[M06-SX] MgCoIrSn (space group F4̄3m): mean atomic volume = 15.7 A^3/atom
[MACE-MPA-0 (machine-learned potential)] Sc₄RuAu₂Ga (space group R3̄m): mean atomic volume = 18.7 A^3/atom
[DFT-r2SCAN] ordered Rb₀.₅Na₂.₅As (space group Immm), (010) plane strained biaxially by -0.5%: mean atomic volume = 31.6 A^3/atom
[DFT-PBEsol] NbSn₂PtTe₇Se (space group Pm), ε_[001] = -1.5%, uniaxial: mean atomic volume = 27.9 A^3/atom
[WC] Zr₃NbAl₂C₂ (space group P3m1): mean atomic volume = 16.3 A^3/atom
[DFT-r2SCAN] Pb₂SnZnS₄ (space group Pm), pressurized to 2 GPa: mean atomic volume = 26.2 A^3/atom
[DFT-r2SCAN] FeCoNi₁₄ (space group Amm2): mean atomic volume = 10.6 A^3/atom
[DFT-PBEsol] Na₆CuS₄ (space group P6₃mc): mean atomic volume = 20.8 A^3/atom
[DFT-r2SCAN] Ca₃Sc₃Sn₂TaO₁₄ (space group P321): mean atomic volume = 14.1 A^3/atom
[PET-OMAD-S+D3(BJ) (machine-learned potential)] C₆H₇N₃OS (space group P2₁/c), pressurized to 3 GPa (remark: doubtful: it relaxed to a cell whose proportions differ from the given one's by over 8%): mean atomic volume = 8.5 A^3/atom [experiment: C6H7N3OS (P21/c) at ambient pressure: volume 10.95 Å³/atom (293 K, diffraction)]
[DFT-HSE06] PdGeS (space group Pca2₁), (010) plane strained biaxially by -0.75%: mean atomic volume = 16.8 A^3/atom
[PET-OMat-S (machine-learned potential)] HfTa₃Nb₄ (space group I4₁/amd): mean atomic volume = 18.7 A^3/atom
[DFT (LDA)] SiSSe (space group P222₁): mean atomic volume = 21.7 A^3/atom
[rVV10] C₂N₂Te₃ (space group Pnma): mean atomic volume = 25.5 A^3/atom
[r2SCAN+SOC] rock-salt HfN (space group Fm-3m): mean atomic volume = 11.5 A^3/atom [experiment: volume 11.53 Å³/atom (diffraction)]
[DFT-PBEsol] NiCu₉ (space group Cm): mean atomic volume = 11.2 A^3/atom
[DFT (LDA)] ordered Mg₀.₅Cd₀.₅CoNiIn (space group P4̄m2) (remark: doubtful): mean atomic volume = 13.7 A^3/atom
[DFT (LDA)] NiAs-type PtSn: mean atomic volume = 19.8 A^3/atom [experiment: volume 19.91 Å³/atom (diffraction)]
[SevenNet-l3i5+D3(BJ) (machine-learned potential)] InGaO₃ (space group Cmc2₁), (010) plane strained biaxially by +1%: mean atomic volume = 12.9 A^3/atom [experiment: unstrained InGaO3 (P63/mmc): volume 11.42 Å³/atom (diffraction)]
[SevenNet-l3i5 (machine-learned potential)] AgPtCuAl₅ (space group P4mm), ε_[001] = +0.75%, uniaxial: mean atomic volume = 15.4 A^3/atom
[DFT-r2SCAN] CaNiSn (space group P4/nmm), ε_[001] = -1%, uniaxial: mean atomic volume = 22.3 A^3/atom
[r2SCAN+rVV10] MoTe2 (space group P-6m2): mean atomic volume = 26.7 A^3/atom [experiment: MoTe2 (P63/mmc): volume 24.96 Å³/atom (diffraction)]
[PBEsol+SOC] UFe₃B₂ (space group P6/mmm): mean atomic volume = 10.3 A^3/atom [experiment: volume 11.04 Å³/atom (diffraction)]
[DFT-r2SCAN] MoGa2 (space group P6222), +0.75% biaxial strain in the (0001) plane: mean atomic volume = 18.1 A^3/atom